Calculated properties

compound, symmetry, case, theory, remark, result, observed
NbIO₄F₂, "P1, #1", -, optB88-vdW, -, atomic volume 14.0 Å3/atom, -
BaMgAsBr, "P4/nmm, #129", -, PBEsol, -, electron effective mass m* 0.32 mₑ, -
Y2InGe, Amm2, -, r²SCAN+SOC, -, atomic volume 25.4 Å3/atom, -
RbNaTeBr₆, "P312, #149", -, LDA, doubtful: it relaxed to a cell whose proportions differ from the given one's by over 8%, formation enthalpy -1.24 eV per atom, -
GeSi₃, "P2/m, #10", -, optB86b-vdW, -, calculated minimum direct band gap 0.620 eV, -
MgCd₅Te₆, "C222, #21", -, HSE06, -, lattice parameter along the a axis 6.547 Å; length of lattice vector b 19.64 Å; cell length c 6.546 Å; mass per unit volume 5.335 g/cc; mean nearest-neighbour (NN) spacing 2.824 Å; shortest Cd nearest-neighbour distance 2.840 Å, -
MgB₂C₂, "Pnnm, #58", -, OFR2, -, formation enthalpy -0.21 eV per atom, -
GeS2, P42/nmc, -, HSE06+D3(BJ), -, calculated electronic band gap 2.38 eV, GeS2 (phase not stated): band gap = 3.4 eV
CoNi₅, "P6̄m2, #187", -, AM05+SOC, -, "near-Fermi-level density of states (DOS, window half-width ≈ 0.2 eV) 1.587 states/eV per atom; largest on-site spin moment 1.705 μB; largest single-atom μ_orb (magnitude) 0.070 μB", -
zinc blende cadmium sulfide, "F4̄3m, #216", +6.75% shear strain between [001] and [110], r2SCAN, without LO-TO splitting, highest-frequency Γ mode without LO–TO splitting 228 cm⁻¹, "CdS (F-43m): highest zone-centre phonon = 246 cm⁻¹ (film, 4.1 nm, 100 K, in situ resonant Raman)"
InAl₃P₃Bi, "P3m1, #156", -, HSE06, -, atomic volume 24.3 Å3/atom, -
Nb₄VCrC₂N₄, "Cm, #8", -, optB88-vdW, -, "near-Fermi-level density of states (DOS, window half-width ≈ 0.4 eV) 0.396 states/eV per atom", -
Cs₂BaMnBr₆, "P3̄m1, #164", -, HSE06, -, net magnetic moment μ 0.50 μB/atom, -
WMo₂AlN₄, "P3m1, #156", -, PBEsol, -, lowest optical-branch frequency at the BZ center (negative for an imaginary mode) 45.55 cm⁻¹, -
Pd₄S₃O, "I4̄2m, #121", -, PBEsol, -, calculated electronic band gap 0.00 eV, -
Li₂PdCu₉, "P3̄m1, #164", -, LDA, doubtful: it includes the strain energy of another functional's geometry, formation enthalpy -0.05 eV per atom, -